Calculations on Pt$_{5}$IrTi$_{2}$ (Pbam, #55) with r²SCAN yield a free-carrier plasma frequency of 3.12 eV, an RMS Fermi velocity of 3.53 ×10⁵ m/s, a resistivity–mean free path product (ρλ) of 20.2 ×10⁻¹⁶ Ω m², a lowest free-carrier plasma energy of 2.90 eV, a maximum plasma energy ħω_p of 3.47 eV and a ρλ along the most favorable axis of 16.0 ×10⁻¹⁶ Ω m².
Calculations on SrLaMgTaO6 (F-43m) with r²SCAN yield a La 5d electron count per atom (filled states) of 1.1, a barycentre of the filled part of the La 5d band referenced to the valence band edge E$_{v}$ of -2.61 eV, a La 4f electron count per atom (filled states) of 0.2, a barycentre of the filled part of the La 4f band referenced to the valence band edge E$_{v}$ of -1.62 eV, a Ta 5d electron count per atom (filled states) of 2.4 and a barycentre of the filled part of the Ta 5d band referenced to the valence band edge E$_{v}$ of -3.66 eV.
Calculations on AgNi$_{2}$Sc$_{6}$ (Immm, #71) with r²SCAN yield an unscreened plasma energy of the conduction electrons of 1.59 eV, an unscreened plasma energy (minimum over polarisation directions) of 1.37 eV, a lowest bulk plasmon energy of 12.63 eV, a −ε$_{1}$/ε$_{2}$ at 633 nm of 0.11, an α$_{s}$ (opaque sample) of 43 % and a luminous transmittance of a 10 nm thick film of 29 %.
With r²SCAN+rVV10, we obtain for (C$_{8}$H$_{12}$N$_{2}$)(C$_{2}$H$_{2}$O$_{4}$) (P-1, #2) a volume of 8.3 Å³ per atom. In the lab, it shows a volume of 8.88 Å³/atom (100 K, diffraction).
Calculations on Al$_{3}$PdSc$_{3}$Ge$_{2}$ (P-62m, #189) with r²SCAN yield a σ$_{abs}$/V for a small spherical nanoparticle in water at λ = 400–700 nm of 12 μm²/μm³ and a σ$_{abs}$/V for a small spherical nanoparticle in water at λ = 700–1350 nm of 4.3 μm²/μm³.
With r²SCAN+rVV10 shifted to the HSE06 gap, we obtain for NH4SbO2 (P21/c) a static refractive index n(0) of 1.89, an optical permittivity ε$_{opt}$ of 3.58, a refractive index at 589 nm of 1.95, a Δn (long-wavelength limit) of 0.128, a refractive-index anisotropy at 589 nm of 0.151 and an Abbe value of 23.
Calculations on CoMgLa$_{2}$Ba (P4/mmm, #123) with r²SCAN yield a G-modulus of 18.6 GPa, a Young's modulus (Y) of 47.0 GPa, a Poisson's ratio (μ) of 0.26, a density of 5.16 g/cm³, a bulk modulus of 32.9 GPa and a Ranganathan–Ostoja-Starzewski anisotropy index of 0.16.
Calculations on AlV$_{2}$C (R3m, #160) with r²SCAN yield an average Bader charge of V of 1.02 e, an average Bader charge of Al of -0.27 e and an average Bader charge of C of -1.77 e.